First-principles data

r2SCAN predicts that CdZnCr4S8 (space group F-43m) has a calculated minimum vertical gap between the valence and conduction bands of 1.28 eV.

r2SCAN+U gives Fe₈Ge₃O₁₆ (space group P1) a calculated minimum vertical gap between the valence and conduction bands of 0.70 eV.

HSE06 predicts that Sr₂NbN₃ (space group C2/c) has a calculated minimum vertical gap between the valence and conduction bands of 3.45 eV, a theoretical density of 4.87 g/cm^3 and an energy relative to competing phases of -190 meV per atom.

HSE06 gives K₃Ag₃P₂ (space group R3̄m) a calculated minimum vertical gap between the valence and conduction bands of 1.92 eV and a theoretical density of 3.84 g/cm^3.

PBE gives NiGa₂S₄ (space group P3̄m1) a calculated minimum vertical gap between the valence and conduction bands of 0.75 eV. Measurements on NiGa2S4 (P-3m1) find a smallest direct gap of 1.71 eV (0 K, direct absorption edge against temperature).

HSE06+D3 gives SnP2S6 (space group C2) a calculated minimum vertical gap between the valence and conduction bands of 2.23 eV, a theoretical density of 3.18 g/cm^3 and an energy relative to competing phases of -43 meV per atom.

HSE06 gives KNO₂ (space group Cm) a calculated minimum vertical gap between the valence and conduction bands of 4.57 eV.

PBE gives KBOS (space group C2) a calculated minimum vertical gap between the valence and conduction bands of 3.40 eV.

HSE06 predicts that Ba₄Zr₃TiO₁₂ (space group P4/mmm) has a calculated minimum vertical gap between the valence and conduction bands of 3.54 eV, a theoretical density of 6.20 g/cm^3 and an energy relative to competing phases of 13 meV per atom.

r2SCAN+U predicts that Fr₂MnTeO₆ (space group P3̄m1) has a calculated minimum vertical gap between the valence and conduction bands of 2.55 eV.

PBE0 predicts that Rb2LiAlF6 (space group Fm-3m) has a calculated minimum vertical gap between the valence and conduction bands of 10.53 eV, a theoretical density of 3.93 g/cm^3 and an energy relative to competing phases of 25 meV per atom.

HSE06 gives BaSr₄O₅ (space group I4/mmm) a calculated minimum vertical gap between the valence and conduction bands of 3.69 eV.

HSE06 gives CsRbNaAs7 (space group P1) a calculated minimum vertical gap between the valence and conduction bands of 1.88 eV.

HSE06 gives Mg₂AlO₂(BO₃) (space group P2/m) a calculated minimum vertical gap between the valence and conduction bands of 5.07 eV.

HSE06 predicts that β-Li₃PO₄ has a calculated minimum vertical gap between the valence and conduction bands of 8.13 eV. As measured, Li3PO4 (Pnma) has an optical gap of 8.16 eV (single crystal, 293 K, optical absorption edge at K = 100 cm-1).

PBE+D3 gives POF3 (space group P-3m1) a calculated minimum vertical gap between the valence and conduction bands of 5.95 eV.